Computed values

At the DFT-HSE06 level, BaSr4O5 in R-3m shows a calculated least direct gap of 4.23 eV and a calculated band gap with spin-orbit coupling of 4.18 eV.
At the r2SCAN+rVV10 level, hexagonal AlZr₃N₂ in P6₃/mmc shows a shear modulus of 113 GPa and a Young's modulus of 277 GPa.
At the DFT-r2SCAN level, tetragonal Co₁₄Pd in P4₂/mnm shows a shear modulus of 55 GPa and a Young's modulus of 151 GPa.
According to DFT-r2SCAN, monoclinic In₇OsV₈O₃₂ in C2/m has a formation energy of -2.21 eV/atom.
At the HSE06 with spin-orbit coupling level, tetragonal Cd₄BeTe₅ in I4̄ shows a band gap with spin-orbit coupling in HSE06 of 1.68 eV, a split-off energy of the valence edge in HSE06 of 0.952 eV, a spin splitting at the valence edge in HSE06 of 0.000 meV, a linear coefficient of the valence edge's spin splitting in HSE06 of 0.03 eV Å, a share of Rashba's pattern in the valence edge's spins in HSE06 of 0.00 % and a spin splitting at the conduction edge in HSE06 of 0.000 meV.
At the DFT-r2SCAN level, a (001)-oriented orthorhombic MnFe₆Co₅ surface in Cmmm shows a surface energy of 2.49 J/m2.
At the DFT-r2SCAN level, monoclinic Ta₂Ni₇ in C2/m shows a bulk modulus of 250 GPa.
At the DFT-PBEsol level, the (01-11) surface of Mg3Nb6O11 in P-3m1 (remark: may be polar) shows a surface energy of 1.56 J/m2.
According to DFT-r2SCAN, orthorhombic Hf₃Pd₄P₃ in Pnma has a magnetic moment of 0.00 μB/atom.
At the a Pourbaix diagram (r2SCAN, with tabulated energies of ions and oxides) level, orthorhombic Ta₂S in Pbcm (pH: 7) shows a driving force to decompose in water at pH 7 and 0 V of 2.00 eV per atom, a share of its atoms other than O and H that dissolve or leave as gas at pH 7 and 0 V of 33 % and a volume of the solids with oxygen that it turns into at pH 7 and 0 V, over its own of 1.6.
According to DFT-r2SCAN, Hᵢ in monoclinic Ca₄Ni₃(CN)₂C in C2/m has a binding energy of one added H atom of 0.37 eV, a volume that one added H atom takes up of 4.0 Å³ and a change of the cell's net moment with one H atom added of 0.00 μB.
According to DFT-r2SCAN, hexagonal PrPdPb in P6̄2m has a density of 10.29 g/cm³, an energy above competing phases of -71 meV/atom and a states at Fermi level of 0.37 per eV per atom.
According to r2SCAN+U, NaSr7Cu8O16 in I4/mmm has a magnetic moment of 0.00 μB/atom.
According to r2SCAN+rVV10, rhombohedral Sr₂NiGa in R3m has a volume of 31.4 Å³/atom.
At the DFT-r2SCAN level, a (310)-oriented tetragonal Th₂Ge surface in I4/mcm shows a surface energy of 1.50 J/m2.
According to the study of adsorption in HSE06 (starting from r2SCAN's structures), a (102)-oriented tetragonal TiNbIr₂ surface in P4/mmm has an adsorption energy of H by HSE06 of -0.957 eV.
At the DFT-r2SCAN level, the (121) surface of FeIr4 in I4/m (slab: large) shows an adsorption energy of C by r2SCAN of 1.41 eV, an adsorption energy of O by r2SCAN of 0.29 eV and an adsorption energy of C less that of O by r2SCAN of 1.117 eV.
At the DFT-r2SCAN level, Sc3Au2Hg3 in P-62m shows a volume of 20.6 Å³/atom.
At the r2SCAN (on a learned potential's structures, which DFT didn't relax again where its forces were small, with any size correction from that potential's own relaxations) level, double perovskite barium indium tantalate (ion: Li, by: interstitial, directions: 1) shows a migration barrier for interstitial Li along the easiest path of 1.122 eV.
According to the Wannier-Mott model (on r2SCAN's masses and permittivity), Zn4Se3S in P-43m (remark: by the Wannier-Mott model) has a calculated binding energy of the exciton that the optical gap counts of 0.04 eV.
At the r2SCAN+rVV10 level, a (601̄)-oriented monoclinic Ba₁₉In₉N₉ surface in C2/m shows a surface energy of 0.65 J/m2.
According to DFT-r2SCAN, C14 ScRu₂ has a volume of 16.1 Å³/atom.
According to DFT-r2SCAN, Ni6GeSi in P4/mmm (remark: the magnetic order is undecided) has a magnetic moment of 0.03 μB/atom.
At the DFT-r2SCAN level, a (010)-oriented triclinic InMo₆Se₄S₄ surface in P1 shows a surface energy of 0.39 J/m2.